DFT results

Formula, Symmetry, Case, Method, Remark, Result, measured
V3Ni2SiO, "Fd-3m, cubic", -, r2SCAN, -, calculated band gap 0.0 eV, -
BaSrAuSb, "P4/nmm, tetragonal", carriers: holes, "PBEsol, with the gap widened to HSE06's", -, electronic permittivity with the gap widened to HSE06's 15.8; static permittivity with the gap widened to HSE06's 28.0, -
AlSb, "P6_3mc, hexagonal", -, DD-RSH-CAM with spin-orbit coupling, -, calculated excess of the least direct gap over the band gap by DD-RSH-CAM 0.11 eV, -
Ba4Ir6O19, "I23, cubic", -, r2SCAN, -, lowest plasma frequency of any direction 0.91 eV; highest plasma frequency of any direction 0.91 eV; plasma frequency along a 0.91 eV; plasma frequency along b 0.91 eV; plasma frequency along c 0.91 eV; root-mean-square Fermi velocity 1.23 10⁵ m/s, -
Sr2AlNbO6, "Fm-3m, cubic", "temperature: 300, grain: 20", r2SCAN, -, lattice thermal conductivity along c at 300 K by the Boltzmann equation in r2SCAN 8.89 W/(m K), -
MgTiO3, R-3c, -, r2SCAN, -, volume 10 Å³ per atom, MgTiO3 (R-3): volume 10.25 Å³/atom (diffraction)
Ca2NiPdO6, C2/m, -, r2SCAN, -, density 5.36 g/cm³; energy above competing phases 57 meV/atom; cohesive energy 4.75 eV/atom, -
alpha-Gd2Si2O7, -, -, r2SCAN, the magnetic order is undecided, net moment 0.0 μB per atom, -